First-principles data

Q: What does PBEsol give for tetragonal In4AuCu (I422)?
A: The K_0 is 78 GPa.

Experimentally, InPO4 (Cmcm) has a bulk modulus of 97 GPa (powder, synchrotron XRD in a diamond anvil cell).
Task: estimate the PBEsol result for tetragonal InPO4 (I-4).
Answer: K_0 17 GPa

Q: What does PBEsol give for tetragonal Zn2NbMg (P4/mmm)?
A: The K_0 is 99 GPa.

Task: estimate the PBEsol result for RuIrCo3 (Imm2).
Answer: K_0 289 GPa

Q: What does PBEsol give for orthorhombic NbW3Ta (Fmm2)?
A: The K_0 is 269 GPa.

Q: What does PET-OMat-S (machine-learned potential) give for ZrMo2N3 (P63/mcm)?
A: The K_0 is 289 GPa.

Task: estimate the r2SCAN result for chalcopyrite CdSiAs2 (I-42d).
Answer: K_0 69 GPa

Q: What does PBEsol give for monoclinic Cd2Mg2Te3Se (C2)?
A: The K_0 is 41 GPa.

Experiment gives PbTe (cubic, Fm-3m) a bulk modulus of 41 GPa (293 K, polycrystal average from single-crystal data).
Task: estimate the SevenNet-l3i5 (machine-learned potential) result for hexagonal PbTe (P6_3/mmc).
Answer: K_0 38 GPa

Q: What does PBEsol give for HfPdAgIn (F-43m)?
A: The K_0 is 145 GPa.

Task: estimate the r2SCAN result for Ba3SrS2H4 (Cm).
Answer: K_0 37 GPa

Task: estimate the SevenNet-l3i5 (machine-learned potential) result for hexagonal GaCrNbC (P6_3mc).
Answer: K_0 168 GPa

Task: estimate the PBEsol result for Cs2PdTeO6 (P-3m1).
Answer: K_0 35 GPa

Q: What does PBEsol give for V3Cr (P4/mmm)?
A: The K_0 is 216 GPa.

Q: What does PBEsol give for monoclinic ordered Cd0.6Zn0.4Te (Cm)?
A: The K_0 is 44 GPa.

Q: What does PBEsol give for monoclinic VTa2O6 (C2/m)?
A: The K_0 is 119 GPa.

Q: What does PBEsol give for tetragonal InAlPt2Pd4 (I4/mmm)?
A: The K_0 is 201 GPa.

Task: estimate the PET-MAD-S 1.6 (machine-learned potential) result for Sn2Ge3C (Cm).
Answer: K_0 67 GPa

Task: estimate the PBEsol result for orthorhombic CuRh5Y6 (Cmmm).
Answer: K_0 112 GPa

Q: What does EAM (force field) give for Zr6FeCo5 (Cmmm)?
A: The K_0 is 137 GPa.

Task: estimate the MACE-MPA-0 (machine-learned potential) result for Ga2Al3BSb4As2 (Cm).
Answer: K_0 57 GPa

Q: What does PBEsol give for trigonal RhBa2 (P-3m1)?
A: The K_0 is 12 GPa.

Q: What does PET-OMat-S (machine-learned potential) give for TaFeGe (P63mc)?
A: The K_0 is 163 GPa.

Q: What does PBEsol give for orthorhombic In6P2As3Sb (Pmm2)?
A: The K_0 is 56 GPa.